First-principles data

Formula	Symmetry	Case	Theory	Remark	Result	experiment
monoclinic YCuSe₂	C2/m	lattice fixed to that of ScCuSe₂	SCAN0	-	calculated smallest direct gap 2.542 eV	-
tetragonal YSc₂InN	P4/mmm	+1.5% [110] uniaxial strain	PET-OMAD-S (machine-learned potential)	-	mean atomic volume 18.9 A^3/atom	-
orthorhombic MgSn₂S₂Se	Immm	-	HSE06	-	calculated electronic band gap 0.45 eV	-
La5Al	Cmmm	-	PET-OMat-S (machine-learned potential)	-	E_f -0.09 eV/atom	-
rutile germanium dioxide	P4₂/mnm	+2% strain along the [110] axis, no transverse cell relaxation	r2SCAN	without LO-TO splitting	ω_max(Γ) 834 1/cm	unstrained GeO2 (rutile, P42/mnm): highest zone-centre phonon 870 cm⁻¹ (B2g Raman)
triclinic Ba₇CaCd₂	P1	-	r2SCAN	-	E_f -0.14 eV/atom	-
Ti2CoGa	F-43m	-	r2SCAN	doubtful	lowest zone-center optical phonon frequency (negative if imaginary) 171.6 1/cm	-
A15 V3Ga	Pm-3n	-	PBEsol	-	lattice parameter a 4.722 Å; ρ 7.019 g/cm3; ⟨d_NN⟩ 2.431 Å; shortest V nearest-neighbour distance 2.361 Å; longest center-to-vertex distance in the V coordination polyhedron 2.892 Å	a = 4.816 Å (A15), density 6.64 g/cm³ (x-ray lattice parameters)
trigonal Sn₆SiC	P3m1	under biaxial strain of +1.5% in the (0001) plane, other dimensions fixed	PET-OMat-S (machine-learned potential)	-	lowest zone-center optical phonon frequency (negative if imaginary) 19.54 1/cm	-
rhombohedral LiPbSeI	R3m	-	r2SCAN+SOC	-	calculated electronic band gap 1.69 eV	-
trigonal SrP₂O₆ (strontium metaphosphate)	P-31m	-	r2SCAN	-	lowest zone-center optical phonon frequency (negative if imaginary) 134.2 1/cm; ε_∞ (isotropic average) 2.987; n_avg (long-wavelength limit, mean over directions) 1.728; n_e − n_o -0.052	SrP2O6 (amorphous): refractive index 1.5614 (at 546 nm)
orthorhombic WO₃ (tungsten trioxide)	Pbcn	+0.5% [100] uniaxial strain	PBEsol	-	mean atomic volume 13.7 A^3/atom	unstrained WO3 (P21/c): volume 13.22 Å³/atom (diffraction)